crystal	symmetry	system	observed	theory	remark	result
triclinic C17H22O5S	P1	at 6 gigapascals	C17H22O5S (P1) at ambient pressure: volume 9.11 Å³/atom (100 K, diffraction)	r²SCAN+D3(BJ)	doubtful: the cell isn't fully relaxed	atomic volume 7.1 Å^3/atom
rhombohedral ordered Mg0.25Hg0.75S0.5Se0.5	R-3m	constrained to the MgPb3S2Se2 lattice	-	DFT-PBEsol	-	near-Fermi-level density of states (DOS, window half-width ≈ 0.2 eV) 0.492 states/eV per atom
hexagonal GaZnAg6	P-6m2	-	-	PET-OMAD-S (machine-learned potential)	-	lowest Γ-point phonon frequency excluding acoustic modes (imaginary reported as negative) 45.71 cm⁻¹
rhombohedral CuRbF6	R-3m	constrained to the RbAgF6 lattice	-	rSCAN	-	harmonic mean of the directional hole effective masses 5.569 m0
cubic Fe4MnTi	F-43m	+3.38% [001]/[110] shear strain	-	AM05	-	net magnetization 1.60 μB per atom
Nb2N	I41/amd	on the lattice of Mo2N	-	vdW-DF3-opt2	-	near-Fermi-level density of states (DOS, window half-width ≈ 0.2 eV) 0.449 states/eV per atom
InGa2AlSb4	I-4	-	-	DFT (r2SCAN)	-	enthalpy of formation -0.23 eV/atom
orthorhombic sulfur	C2221	-	-	DFT (LDA)	-	m_e* 0.58 m0
triclinic CaGe2O5	-	under biaxial strain of -2.25% in the (001) plane	unstrained CaGe2O5 (P-1): volume 11.35 Å³/atom (diffraction)	rigid-ion Morse (force field)	doubtful	atomic volume 11.5 Å^3/atom
monoclinic AgYTe2	C2/m	-	-	DFT (r2SCAN)	-	B_0 35 GPa
Ag2SbGaSe4	Aem2	-	-	DFT-PBEsol	-	enthalpy of formation -0.17 eV/atom
orthorhombic cadmium tin arsenide	Ama2	(001)-plane biaxial strain: +1.5%, cell clamped out of plane	-	PET-MAD-S 1.6 (machine-learned potential)	-	strain energy E_s 4.521 meV atom⁻¹; mean in-plane stress σ_∥ (positive = tensile) 1.644 GPa
Pt6Mn5Cu	C2/m	-	-	hybrid DFT (HSE06)	not the ground state	near-Fermi-level density of states (DOS, window half-width ≈ 0.4 eV) 0.316 states/eV per atom; spin polarisation in the vicinity of the Fermi level -18.89 %; largest atomic spin magnetic moment 4.320 Bohr magnetons
orthorhombic CoRu3Hf4	Pmmm	(001)-plane biaxial strain: +1%, cell clamped out of plane	-	DFT (r2SCAN)	-	near-Fermi-level density of states (DOS, window half-width ≈ 0.2 eV) 0.369 states/eV per atom; spin polarisation in the vicinity of the Fermi level 45.82 %; largest atomic spin magnetic moment 1.574 Bohr magnetons
monoclinic AgSeO3	P21/m	-	-	DFT (LDA)	doubtful	harmonic mean of the directional hole effective masses 2.476 m0
C5Cl2BrI2N	P21/c	-	-	HSE06+D3(BJ)	-	atomic volume 21.9 Å^3/atom
orthorhombic AuAg2Pt3Mg6Ba3	Fmm2	under biaxial strain of +1.5% in the (010) plane	-	DFT (r2SCAN)	-	calculated electronic band gap 0.00 eV
orthorhombic In4RuIrBa2	Amm2	-	-	DFT (r2SCAN)	-	calculated density 8.089 g/cm³; nearest-neighbor distance averaged over all atoms 2.873 Å; cell length a 8.076 Å; lattice constant b 4.441 Å; average of the 9 shortest interatomic distances from the Ru site 2.993 Å
orthorhombic Zn6SSe2Te3	Pmm2	-	-	DFT-PBEsol	-	enthalpy of formation -0.52 eV/atom
ZrAu8	I4/mmm	-	-	hybrid DFT (HSE06)	doubtful: it includes the strain energy of another functional's geometry	enthalpy of formation -0.16 eV/atom
monoclinic Si3TeO8	C2	constrained to the TeSe3O8 lattice	-	SCAN+rVV10	-	calculated electronic band gap 3.17 eV
rhombohedral Ga6InAs7	R3m	under biaxial strain of -2.4% in the (0001) plane	-	DFT-PBEsol	-	atomic volume 22.6 Å^3/atom
trigonal Rh8HfCd3	P3m1	-	-	MACE-MPA-0 (machine-learned potential)	-	G_VRH 36.41 GPa; VRH Young's modulus 101.2 GPa; C11 215.6 GPa; C12 121.5 GPa; C13 111.5 GPa; C33 258.1 GPa
rhombohedral Be4Hg3S3Te4	R3m	-	-	DFT (r2SCAN)	-	enthalpy of formation -0.35 eV/atom
orthorhombic Si4CSn3	Pmm2	under biaxial strain of +1% in the (001) plane	-	PET-MAD-S 1.6 (machine-learned potential)	-	strain energy E_s 1.573 meV atom⁻¹; mean in-plane stress σ_∥ (positive = tensile) 1.138 GPa
Zn2Cd2S2SeTe	Ama2	-	-	PBE0	-	optical transition energy (median) 6.847 eV
monoclinic PdTa3Si3	C2/m	-	-	DFT (r2SCAN)	doubtful: the average over energy may be far from the value at the Fermi level itself, and can even change the other way	near-Fermi-level density of states (DOS, window half-width ≈ 0.4 eV) 0.382 states/eV per atom
orthorhombic CuMg2Sr	Cmcm	-	-	LAK	doubtful: the k-mesh, or the interpolation on it, may be too coarse	near-Fermi-level density of states (DOS, window half-width ≈ 0.2 eV) 0.501 states/eV per atom
Heusler Co2MnSi	-	under biaxial strain of +1% in the (111) plane	unstrained Co2MnSi (Fm-3m): saturation moment per atom 1.235 μB (polycrystal, 4.2 K, magnetisation at 70 kOe)	DFT (r2SCAN)	-	net magnetization 1.25 μB per atom
TaCr5	Cmmm	-	-	PET-OMat-S (machine-learned potential)	-	B_0 215 GPa
Pb4SnSe3Te2	I4mm	-	-	DFT-PBEsol	-	lowest Γ-point phonon frequency excluding acoustic modes (imaginary reported as negative) -55.65 cm⁻¹
NbNi3	Pmmn	-	-	DFT (r2SCAN)	-	B_0 231 GPa